First-principles data

- C12H20CoN2O12 (space group C2/m), at 2 GPa: r2SCAN+SOC magnetization M 0.06 Bohr magnetons per atom
- InCoTiTa (space group P4mm): PBEsol magnetization M 0.18 Bohr magnetons per atom
- Cr2BaO5 (space group Pmmn), +4.5% [001] uniaxial strain, lateral dimensions fixed: LDA magnetization M 0.00 Bohr magnetons per atom
- rhodium metal (space group Im-3m): TPSS (remark: doubtful) magnetization M 0.62 Bohr magnetons per atom
- NaAc2FeSe6 (space group Fm-3m): HSE12s magnetization M 0.36 Bohr magnetons per atom
- VZrHfS6 (space group R3), lattice parameters set to HfZrVSe6 values: vdW-DF magnetization M 0.11 Bohr magnetons per atom
- CuGdSTe (space group R-3m), -1% axial strain in the [0001] direction: PBEsol magnetization M 1.75 Bohr magnetons per atom
- Co3Ni4 (space group I4/mmm), +0.8% uniaxial strain along [001]: r2SCAN magnetization M 1.17 Bohr magnetons per atom
- MnFe14Si (space group Cmmm): PBEsol magnetization M 1.82 Bohr magnetons per atom
- MnMg7O8 (space group P4/mmm), -0.5% axial strain in the [110] direction: HSE06 magnetization M 0.31 Bohr magnetons per atom
- NiCo3 (space group R-3m): r2SCAN magnetization M 1.51 Bohr magnetons per atom
- Hf3VCo4 (space group P4/mmm), +2% biaxial strain in the (001) plane, other dimensions held: PBEsol magnetization M 0.57 Bohr magnetons per atom
- CuMoO4 (space group Cmmm): LDA magnetization M 0.00 Bohr magnetons per atom
- Sn2Fe3 (space group R-3m), +3% axial strain in the [0001] direction: r2SCAN magnetization M 1.41 Bohr magnetons per atom [experiment: Sn2Fe3 (R-3m): net moment 1.26 μB/atom (roughly, at 5 K, by magnetometry, on a single crystal)]
- Ni9Fe2Cr (space group P4/mmm): HSE06 magnetization M 1.41 Bohr magnetons per atom
- CoAgRu (space group Pmm2): LDA magnetization M 0.60 Bohr magnetons per atom
- Sn4Mn4YLa2 (space group Immm), under an applied pressure of 2 GPa: HISS (remark: not the ground state) magnetization M 1.60 Bohr magnetons per atom
- C10H14FeN4O12 (space group P-1), under an applied pressure of 2 GPa: HSE06 magnetization M 0.10 Bohr magnetons per atom
- FeTa (space group Pm-3m), up-up-down-down spin configuration: PBEsol+SOC magnetization M 0.00 Bohr magnetons per atom
- MnAg2TeO6 (space group R3): LAK magnetization M 0.30 Bohr magnetons per atom
- FeRuBa2O6 (space group Fm-3m), +1.5% axial strain in the [111] direction: AM05 magnetization M 0.68 Bohr magnetons per atom
- FeRh2Ge (space group Fm-3m): PBEsol magnetization M 0.88 Bohr magnetons per atom [experiment: FeRh2Ge (L21 type, tetragonally distorted, I4/mmm): saturation moment per atom 0.547 μB (77 K, in 3 kOe field, may be unsaturated)]
- SnFe3Se2 (space group P6_3/mmc), lattice parameters set to Fe3SnTe2 values: rVV10 magnetization M 1.14 Bohr magnetons per atom
- Ni4PtFe (space group C2/m): r2SCAN magnetization M 1.04 Bohr magnetons per atom
- Mn3MoS4 (space group P-43m): SOGGA (remark: doubtful) magnetization M 1.12 Bohr magnetons per atom
- RuKO3 (space group P2_1/c), (001) plane strained biaxially by -0.5%: r2SCAN magnetization M 0.20 Bohr magnetons per atom
- Mn2BaPSb (space group I4mm), AFM, alternating (100) planes: MVS magnetization M 0.00 Bohr magnetons per atom
- Cu3BiO4 (space group I-42m): PBEsol magnetization M 0.05 Bohr magnetons per atom
- PbSb2O6-type nickel antimonate: optB88-vdW magnetization M 0.22 Bohr magnetons per atom
- OsMnBaO6 (space group P-31c): HSE06 magnetization M 0.33 Bohr magnetons per atom
- C8H20AsLiO4 (space group C2/c): mTASK magnetization M 0.06 Bohr magnetons per atom
- NbCrO3 (space group R-3c): LDA+U magnetization M 0.94 Bohr magnetons per atom